formula	space group	case	method	remark	result	observed
WMo2STe2Se3	Cm	-	BEEF-vdW	doubtful	electron effective mass 0.74 m_e	-
Au2HgSiSSe3	#8	-	BEEF-vdW	doubtful	electron effective mass 0.37 m_e	-
Cd3Zn2Te5	#160	-	hybrid DFT (HSE06)	-	calculated smallest direct gap 1.603 eV	Zn0.40Cd0.60Te (alloy, F-43m): band gap = 1.84 eV (film, 4.5 K, exciton photoluminescence plus binding energy)
C54 TiSi2	-	(001) plane strained biaxially by -1.2%	MACE-MPA-0 (machine-learned potential)	without LO-TO splitting	highest zone-center phonon 393 cm-1	-
ZnMg2	#140	-	vdW-DF-cx	-	density of states within about 0.2 eV of the Fermi level 0.391 states/eV per atom	-
TaZn7	#225	-	DFT-PBEsol	-	lowest optical phonon at the zone centre (negative if imaginary) 18.41 cm⁻¹	-
SrHfPt2	#123	-	SevenNet-l3i5 (machine-learned potential)	-	shear modulus (Hill average) 28.25 GPa; Young's modulus (Hill average) 77.73 GPa; elastic constant C11 150.8 GPa; elastic constant C12 81.75 GPa; elastic constant C13 71.36 GPa; elastic constant C33 190.7 GPa	-
HfSiC2	#26	(001) plane strained biaxially by -3.6%, remaining dimensions unchanged	hybrid DFT (HSE06)	-	calculated band gap 0.8 eV	-
CdPb3Ga4O10	#1	-	DFT-PBEsol	-	density 7.264 g/cm³; mean distance to the nearest neighbour 1.940 Å; lattice constant a 5.470 Å; lattice constant b 6.095 Å; lattice constant c 8.868 Å; mean distance from the Cd site to its 7 nearest neighbours 2.483 Å	-
NbV2C2	R-3m	-	DFT (LDA)	-	density of states within about 0.2 eV of the Fermi level 0.512 states/eV per atom	-
PbCdSe2	R-3m	-	DFT (LDA)	doubtful: the gap is so narrow that the bands may be inverted	hole mass (harmonic mean over directions) 0.411 m_e	-
wurtzite InP	-	+1% [1-100] uniaxial strain	DFT (r2SCAN)	-	energy relative to the unstrained cell 0.751 meV/atom; uniaxial stress, positive in tension 0.954 GPa	-
YAlO3	Imma	-	AM05	-	calculated band gap 4.3 eV	-
PbGe4SeTe4	#139	-	DFT (r2SCAN)	-	electron effective mass 0.06 m_e	-
Cd4Hg2S3TeSe2	#8	-	PET-OMAD-S (machine-learned potential)	-	volume 27 Å³/atom	-
SrCaPt3Zn	#160	-	PET-MAD-S 1.6 (machine-learned potential)	-	volume 19 Å³/atom	-
K6H4IBr	#12	-	DFT (r2SCAN)	-	lowest optical phonon at the zone centre (negative if imaginary) 44.35 cm⁻¹; mean electronic relative permittivity 2.634; long-wavelength refractive index (mean over directions) 1.623	-
Heusler MnFe2Ga	-	-	WC	not the ground state; doubtful: the result may owe much to the strain of another method's geometry	magnetic moment 1.2 μB/atom	-
InGa2AlSb4	#82	-	PET-MAD-S 1.6 (machine-learned potential)	-	shear modulus (Hill average) 25.30 GPa; Young's modulus (Hill average) 64.31 GPa; elastic constant C11 70.05 GPa; elastic constant C12 35.49 GPa; elastic constant C13 35.53 GPa; elastic constant C33 68.11 GPa	-
Ga4BSb5	I-4m2	-	AM05	doubtful: it includes the strain energy of another functional's geometry	formation energy 0.1 eV/atom	-
MnCo4Ga3	#166	-	SevenNet-0 (machine-learned potential)	-	elastic constant C44 49.05 GPa; Poisson's ratio (Hill average) 0.358; longitudinal speed of sound in a polycrystal 5.468 km/s; transverse speed of sound in a polycrystal 2.569 km/s; elastic Debye temperature 377.8 K	-
wolframite-type ScTaO4	P2/c	-2% uniaxial strain along [100]	r2SCAN+D3(BJ)	-	volume 12 Å³/atom	-
CrB4	Pnnm	-	PBEsol+DMFT	-	largest lasting moment of a d shell in the paramagnet 0.016 μB; largest instantaneous moment of a d shell 1.770 μB; mass enhancement of the quasiparticles 1.112	-
VAu2	#139	-	TPSS	not the ground state	density of states within about 0.2 eV of the Fermi level 0.957 states/eV per atom; mean Fermi velocity 2.432 10⁵ m/s; spin polarisation near the Fermi level 67.96 %; largest spin moment on one atom 1.730 μB	-
stannite Ag2ZnSiS4	-	-	RS-DDH	-	calculated smallest direct gap 2.619 eV	Ag2ZnSiS4 (monoclinic, Pc): band gap = 3.28 eV (direct)
BaSr2CaSe4	Cmmm	-	DFT (r2SCAN)	-	calculated band gap 2.4 eV	-
LaRuSn	#129	-	LAK	-	density of states within about 0.2 eV of the Fermi level 0.904 states/eV per atom	-
NbTe	P-6m2	-	vdW-DF-cx	-	volume 21 Å³/atom	-
CdZrSeO6	#149	-	hybrid DFT (HSE06)	-	volume 12 Å³/atom	-
In2Ga3N3As2	#160	-	DFT-PBEsol	-	elastic constant C44 29.07 GPa; Poisson's ratio (Hill average) 0.314; Vickers hardness (empirical estimate) 6.192 GPa; longitudinal speed of sound in a polycrystal 4.972 km/s; transverse speed of sound in a polycrystal 2.592 km/s; elastic Debye temperature 334.8 K	-
Ag2RhCu	#99	with the lattice vectors of Ir2RhCu	DFT-PBEsol	-	resistivity at 300 K 12 μΩ cm	-
WTa2V3C3	P3m1	-	DFT-PBEsol	-	elastic constant C33 482.4 GPa; elastic constant C44 107.6 GPa; Poisson's ratio (Hill average) 0.274; longitudinal speed of sound in a polycrystal 6.247 km/s; transverse speed of sound in a polycrystal 3.485 km/s; elastic Debye temperature 505.7 K	-